HfGeSi₂O₈ (space group Immm) was studied in PBEsol, where its calculated direct gap Eg,dir equals 2.457 eV.

AgAlS₂ (silver aluminum sulfide) (space group R-3m) (uniaxial strain ε = -1.2% along [1-100]) was studied in HSE06, where its calculated direct gap Eg,dir equals 3.155 eV, its strain energy equals 0.909 meV/atom and its uniaxial stress (+ tensile, − compressive) equals -1.139 GPa. Experimentally, unstrained AgAlS2 (I-42d) has a band gap of 3.19 eV (single crystal, 300 K, thermoreflectance).

AlTaO₄ (aluminum tantalate) (space group Cmmm) was studied in PBEsol0, where its calculated direct gap Eg,dir equals 4.080 eV.

Within DD-r2SCANH, Cs₂KAt₃ (space group P-3m1) is found to have a calculated direct gap Eg,dir of 5.415 eV.

Within r2SCAN+D3(BJ), ordered Mg₀.₄Cd₀.₆S₀.₂Se₀.₈ (space group R3m) (+0.75% equibiaxial strain in (0001)) is found to have a calculated direct gap Eg,dir of 1.606 eV.

MgHg₂S₃ (space group Cc) was studied in r2SCAN+rVV10, where its calculated direct gap Eg,dir equals 1.020 eV.

ordered Mg₀.₅Zn₀.₅S₀.₅Se₀.₅ (space group P6₃mc) (external pressure of 1 GPa) was studied in LDA, where its calculated direct gap Eg,dir equals 2.006 eV.

chalcopyrite zinc silicon nitride (+2.4% equibiaxial strain in (001)) was studied in HSE06, where its calculated direct gap Eg,dir equals 4.640 eV.

Rb₂NaRhF₆ (space group Fm-3m) was studied in HSE06, where its calculated direct gap Eg,dir equals 4.516 eV.

LiZnPO4 (space group I-4) (+0.5% uniaxial strain along [100]) was studied in DD-r2SCANH, where its calculated direct gap Eg,dir equals 9.604 eV.

Within HSE06, MgZrIrAl (space group F-43m) is found to have a calculated direct gap Eg,dir of 2.005 eV.

Within revM06, Na₂YKI₅Br (space group P1) (with the lattice vectors of Na₂YAgI₅Br) is found to have a calculated direct gap Eg,dir of 6.194 eV.

Within LDA, Ag₄TiTe₃S (space group Cm) is found to have a calculated direct gap Eg,dir of 1.077 eV.

Li₄AgCl₅ (space group R3m) (+2% axial strain along [1-100] at fixed cross-section) was studied in GW (G0W0@PBEsol), where its calculated direct gap Eg,dir equals 4.910 eV.

Within HSE06, Sc₆GaN₇ (space group I4/mmm) (with the lattice vectors of Sc₆InN₇) is found to have a calculated direct gap Eg,dir of 1.127 eV.

Within GLLB-SC, ordered AlP₀.₅Sb₀.₅ (space group P3m1) (uniaxial strain ε = +3% along [11-20]) is found to have a calculated direct gap Eg,dir of 0.827 eV.